DFT results

DFT-PBE gives Pb2GeSi3C3Sn3 (space group Cm) a volume per atom of 22.3 Å3/atom.

PET-OMAD-S (machine-learned potential) predicts that Al3GaAs4 (space group Pm-3m, no. 221) has a volume per atom of 18.2 Å3/atom.

rev-vdW-DF2 predicts that Bi3SbTe6 (space group Pm) has a volume per atom of 34.4 Å3/atom.

DFT-PBE predicts that Fe2CoPd (space group P4/mmm) has a volume per atom of 12.7 Å3/atom.

Measurements on SrFe2As2 (I4/mmm) find a volume of 19.04 Å³/atom (diffraction). PET-OMat-S (machine-learned potential) gives SrFe2As2 (strontium iron arsenide) (space group I4/mmm, no. 139) a volume per atom of 18.4 Å3/atom.

Experiment gives LiH2OCl (Cmcm) a volume of 11.10 Å³/atom (diffraction). DFT-PBE gives LiH2OCl (space group Cmcm, no. 63) a volume per atom of 11.5 Å3/atom.

PET-OMat-S (machine-learned potential) predicts that In2SeS (space group Pmn2_1, no. 31) (remark: doubtful: it relaxed to a cell whose proportions differ from the given one's by over 8%) has a volume per atom of 27.9 Å3/atom.

DFT-PBE gives MgZn3S3Te (space group Amm2, no. 38) a volume per atom of 23.1 Å3/atom.

DFT-PBE gives IrNiSi2 (space group Pmn21) a volume per atom of 13.5 Å3/atom.

PET-OMAD-S (machine-learned potential) predicts that LuPtSn (space group P-62m, no. 189) has a volume per atom of 20.4 Å3/atom.

DFT-PBEsol predicts that Sb4SeS3I4 (space group Pm, no. 6) has a volume per atom of 32.5 Å3/atom.

When FeSi2 (P4/mmm) is measured, the volume is 12.47 Å³/atom (diffraction). DFT-PBE predicts that CaF2-type iron disilicide has a volume per atom of 13.0 Å3/atom.